Computed values

boron antimonide (BSb) (No. 194), under 3 GPa pressure
functional: HSE
calculated energy gap: 0.00 eV

CsSnClBr2 (No. 123)
functional: GGA-PBE
calculated energy gap: 0.64 eV
observed: CsSnClBr2 (alloy, Pm-3m): band gap = 2.1 eV (diffuse reflectance)

Mo3TiN4 (No. 166), at the lattice parameters of Zr3TiN4
functional: GGA-PBEsol
calculated energy gap: 0.00 eV

GaAl2P3 (No. 44), at the lattice parameters of GaAl2As3
functional: HSE06@PBE
calculated energy gap: 2.46 eV

Ge2SSe (No. 31), ε_biax = +2.4% in the (010) plane, all other strains zero
functional: HSE06@PBE
calculated energy gap: 1.60 eV
observed: unstrained Ge2SSe (alloy, Pnma): band gap = 1.38 eV (polarised absorption and photoreflectance)

SrMgFeH6 (No. 216), at the lattice parameters of CaMgFeH6
functional: GGA-PBE
calculated energy gap: 1.58 eV

AgPb4Se4S4 (No. 160)
functional: r²SCAN
calculated energy gap: 0.00 eV

GaAl2As3 (No. 156), at the lattice parameters of GaAl2P3
functional: HSE06@PBE
calculated energy gap: 1.84 eV

tungstic oxide (WO3) (No. 113)
functional: GGA-PBEsol
calculated energy gap: 1.13 eV
observed: WO3 (monoclinic): band gap = 2.6 eV (approximate value)

PbZnSe2 (No. 160)
functional: rev-vdW-DF2
calculated energy gap: 0.49 eV

GaAl3N4 (No. 156), (0001) biaxial strain, ε = -0.5%
functional: HSE06@PBE
calculated energy gap: 4.74 eV
observed: Al0.75Ga0.25N (alloy, wurtzite, P63mc): band gap = 5.25 eV (film, 300 K, deep-UV photoluminescence)

GaAl3PAs3 (No. 6)
functional: HSE06@PBE
calculated energy gap: 1.90 eV

CdZn2S3 (P3m1), +2.4% biaxial strain in the (0001) plane, other dimensions held
functional: PBE0
calculated energy gap: 3.02 eV

WMo3 (No. 10), (001) biaxial strain, ε = +1.5%
functional: GGA-PBEsol
calculated energy gap: 0.00 eV

lead titanium oxide (PbTiO3) (No. 38)
functional: DFT-LDA
calculated energy gap: 1.70 eV

4H-SiC (P63mc), +3.6% biaxial strain in the (0001) plane
functional: PBE0@PBE
calculated energy gap: 3.50 eV
observed: unstrained SiC (4H, P63mc): band gap = 3.2 eV (indirect)

Sb4Se3Te3 (No. 2), (001) biaxial strain, ε = +2%
functional: PBE+D3
calculated energy gap: 0.00 eV
observed: unstrained Sb2Se1.5Te1.5 (alloy): optical gap = 0.09 eV (optical properties)

CdHgS2 (No. 115)
functional: HSE
calculated energy gap: 1.35 eV

Ta2W2Ge3Si5 (No. 6), [001] axis strained by +3.6%, remaining dimensions unchanged
functional: r²SCAN
calculated energy gap: 0.00 eV

Ti2CrN3 (No. 164), +4.5% uniaxial strain parallel to [0001]
functional: r²SCAN
calculated energy gap: 0.00 eV

PbCdSSe (No. 156), -0.5% uniaxial strain parallel to [11-20]
functional: GGA-PBE
calculated energy gap: 0.57 eV

V2Se5 (Cmmm)
functional: LAK
calculated energy gap: 0.00 eV

ZrTaCN (No. 160), (0001) biaxial strain, ε = +1.5%
functional: GGA-PBE
calculated energy gap: 0.00 eV

Pt3PdGe2Si2 (No. 6)
functional: SCAN
calculated energy gap: 0.00 eV

Ge3Sn2Se2Te3 (No. 107), under 2 GPa pressure
functional: DFT-LDA
calculated energy gap: 0.00 eV

SnSiO4 (No. 5), +3% uniaxial strain parallel to [001]
functional: HSE06@PBE
calculated energy gap: 4.77 eV

Pb2SnTiO6 (No. 123), under 12 GPa pressure
functional: PW91
calculated energy gap: 2.45 eV

MgCd4ZnS6 (No. 156), (10-10) biaxial strain, ε = +1.2%
functional: HSE06@PBE
calculated energy gap: 2.22 eV

Y2GeSiO7 (No. 8), at the lattice parameters of La2GeSiO7
functional: HSE06@PBE
calculated energy gap: 5.39 eV

wurtzite cadmium(II) selenide, (0001) biaxial strain, ε = -1.2%
functional: HSE
calculated energy gap: 1.16 eV
observed: unstrained CdSe (P63mc): band gap = 1.74 eV (300 K)

LiAuIn2Se4 (No. 82)
functional: HSE06@PBE
calculated energy gap: 1.05 eV

Cs2InTiH6 (No. 225)
functional: r²SCAN
calculated energy gap: 0.00 eV